DFT results

- SrO in P63/mmc, #194: r²SCAN K0 90 GPa; vs measured: SrO (Fm-3m): bulk modulus = 91 GPa (powder, high-pressure X-ray diffraction)
- TiNbMoCo in F-43m, #216: r²SCAN nearest-neighbour bond length d(Nb–Mo) 2.69 Å, nearest-neighbour bond length d(Ti–Co) 2.69 Å, nearest-neighbour bond length d(Ti–Mo) 2.69 Å
- C12H12N4O4Zn in P-1, #2: r2SCAN+rVV10 avg. Bader vol. (Zn) 10.2 Å3, avg. Bader vol. (C) 10.1 Å3, avg. Bader vol. (O) 15.8 Å3, avg. Bader vol. (N) 13.0 Å3, avg. Bader vol. (H) 6.3 Å3
- CeCoH6 in R-3m, #166: r²SCAN electron effective mass mn* (density of states) 1.5 m₀, NC (300 K) 4.4e+19 per cm³, energy of the next same-spin conduction band above the lowest conduction band 0.39 eV, E_CBM(opposite spin) − E_CBM 0.09 eV, hole effective mass mp* 33 m₀, mdh* 19 m₀
- Nd2Ru3Ge5 in Ibam, #72, Ru-99 Moessbauer spectrometry: r²SCAN average isomer shift relative to Ru metal -0.46 mm/s
- LaRhSb2 in P4/nmm, #129: r2SCAN+rVV10 CIELAB lightness L* 74, CIELAB a* 4, b* 1, C*ab 4
- Y4FeAl in C2/m, #12: r²SCAN total magnetic moment per atom 0.0 Bohr magnetons per atom
- In2SiF8 in C2/m, #12: HSE06 calculated minimum vertical gap between the valence and conduction bands 3.37 eV, calculated electronic band gap Eg with SOC included 3.23 eV